{"compound": "MnNi2", "space_group": "C2/m", "system": "+2.25% uniaxial strain along [010], other dimensions held", "method": "PBEsol+DMFT", "maximum dynamically screened moment of a d shell in the paramagnetic state [μ_B]": 3.367, "largest instantaneous d-shell magnetic moment [μ_B]": 3.567}
{"compound": "LaCdPS", "space_group": "#166", "system": "sheared by +3.6% between the [0001] and [1-100] axes", "method": "HSE", "computed minimum direct band gap [eV]": 1.250}
{"compound": "SrIn4Ge3", "space_group": "#123", "method": "SevenNet-0 (machine-learned potential)", "bulk modulus B [GPa]": 39}
{"compound": "NbW4V5", "space_group": "P4/mmm", "system": "on the lattice of NbW4Mo5", "method": "WC", "mean density of states in a window of roughly ±0.2 eV centred on EF [states/eV per atom]": 1.129}
{"compound": "Pb2HfS4", "space_group": "#55", "method": "PET-OMAD-S (machine-learned potential)", "formation energy from the elements [eV atom⁻¹]": -0.99}
{"compound": "PdAgGa2", "space_group": "#123", "method": "r²SCAN", "mean density of states in a window of roughly ±0.2 eV centred on EF [states/eV per atom]": 0.275}
{"compound": "SO2", "space_group": "#41", "system": "uniaxial strain ∥ [100]: +1.6%", "method": "HSE06+D3", "remark": "doubtful: two programs disagree under rev-vdW-DF2", "lattice parameter c [Å]": 6.252, "measured": "SO2 (Aea2): a = 6.07, b = 5.94, c = 6.14 Å (143 K, diffraction, on the paper's own axes)"}
{"compound": "C4H3BrN2", "space_group": "#14", "system": "under 2 GPa pressure", "method": "r2SCAN+D4", "V/N [Å³/atom]": 10.8, "measured": "C4H3BrN2 (P21/c) at ambient pressure: volume = 12.61 Å³/atom (193 K, diffraction)"}
{"compound": "Y4CoRh5Sn4", "space_group": "Pm", "method": "r²SCAN", "remark": "doubtful: it includes the strain energy of another functional's geometry", "formation energy from the elements [eV atom⁻¹]": -0.78}
{"compound": "La4InGaN2", "space_group": "P-6m2", "system": "on the lattice of Sc4InGaN2", "method": "GGA-PBEsol", "bulk modulus B [GPa]": 201}
{"compound": "Ta3NbRu4", "space_group": "#139", "system": "uniaxial strain ∥ [110]: -0.8%", "method": "GGA-PBEsol", "mean density of states in a window of roughly ±0.2 eV centred on EF [states/eV per atom]": 0.798, "strain energy [meV/atom]": 1.025, "uniaxial stress (+ tensile, − compressive) [GPa]": -2.671}
{"compound": "NiSeO3", "space_group": "Pnma", "method": "r²SCAN", "remark": "not the ground state", "orientationally averaged effective hole mass (harmonic average) [m_0]": 1.892, "highest spin moment of any atom [μ_B]": 1.704, "measured": "ordered moment = 2.11 μB (for Ni, 2.3 K, neutron powder diffraction)"}
{"compound": "Zr2Ni4GaSb", "space_group": "#164", "system": "uniaxial strain ∥ [1-100]: -1%", "method": "r²SCAN", "average Poisson strain [%]": 0.331}
{"compound": "Ac2O3", "space_group": "P-3m1", "system": "-1% biaxial strain in the (0001) plane", "method": "HSEsol", "computed band gap [eV]": 4.80}
{"compound": "Ti4WCu3", "space_group": "#123", "method": "MACE-MPA-0 (machine-learned potential)", "VRH shear modulus G [GPa]": 45.75, "isotropic Young's modulus in the Voigt–Reuss–Hill (VRH) scheme [GPa]": 122.3, "second-order elastic constant C11 [GPa]": 168.0, "second-order elastic constant C12 [GPa]": 119.2, "second-order elastic constant C13 [GPa]": 103.8, "second-order elastic constant C33 [GPa]": 141.7}
{"compound": "CoCu2", "space_group": "#164", "system": "(0001) in-plane biaxial strain of -1.5%", "method": "LDA", "magnetization M [μB/atom]": 0.45}
{"compound": "MgNb2C", "space_group": "#160", "method": "r²SCAN", "formation energy from the elements [eV atom⁻¹]": -0.36}
{"compound": "Mn2CoPb", "space_group": "#216", "method": "LDA", "remark": "doubtful: it includes the strain energy of another functional's geometry", "formation energy from the elements [eV atom⁻¹]": 0.67}
{"compound": "HfSiO4", "space_group": "#115", "method": "MS2", "CBM effective mass [m_0]": 0.34}
{"compound": "Au2HfSSe2", "space_group": "#12", "method": "OFR2", "orientationally averaged effective hole mass (harmonic average) [m_0]": 0.505}
{"compound": "Na2CdBr4", "space_group": "#65", "system": "uniaxial strain ∥ [001]: -0.75%", "method": "HSE", "V/N [Å³/atom]": 30.0}
{"compound": "MgCdS2", "space_group": "#156", "method": "RPA@r2SCAN", "formation energy from the elements [eV atom⁻¹]": -1.32}
{"compound": "MnPd2Ga", "space_group": "#225", "method": "GGA-PBEsol", "V/N [Å³/atom]": 14.2}
{"compound": "Mn2Ru3Pt2Ni3", "space_group": "P4/mmm", "method": "AM05", "magnetization M [μB/atom]": 0.62}
{"compound": "Pt5S", "space_group": "#12", "method": "WC", "V/N [Å³/atom]": 15.4}
{"compound": "NaCl-type YSe", "system": "under 3 GPa pressure", "method": "LDA", "remark": "without LO-TO splitting", "top zone-centre optical mode [cm⁻¹]": 235}
{"compound": "CrMoB4", "space_group": "P6/mmm", "method": "r2SCAN+SOC", "computed band gap [eV]": 0.00}
{"compound": "MgHgS2", "space_group": "#26", "method": "AM05", "formation energy from the elements [eV atom⁻¹]": -0.82}
{"compound": "Co3Cu3Sn2", "space_group": "Pmmm", "method": "WC", "magnetization M [μB/atom]": 0.21}
{"compound": "Ba5Hf4O13", "space_group": "#139", "system": "uniaxial strain ∥ [001]: -2%", "method": "GGA-PBEsol", "strain energy [meV/atom]": 5.122, "uniaxial stress (+ tensile, − compressive) [GPa]": -5.428}
{"compound": "LaNi2Ge", "space_group": "#63", "system": "(001) in-plane biaxial strain of +1.6%", "method": "CHGNet 0.3.0 (machine-learned potential)", "strain energy [meV/atom]": 2.037, "average of the two in-plane principal stresses (tension taken as positive) [GPa]": 1.132}
{"compound": "C4H9N5", "space_group": "#15", "system": "ε_biax = -1.5% in the (001) plane, all other strains zero", "method": "SG4", "CBM effective mass [m_0]": 4.42}